Simulation summary

When triclinic Rb2B10O14(OH)4·H2O (space group P-1, triclinic) is calculated with DFT (r2SCAN), the V/N is 11 Å3/atom. As measured, Rb2B10O14(OH)4·H2O (P-1) has a volume of 10.92 Å³/atom (diffraction).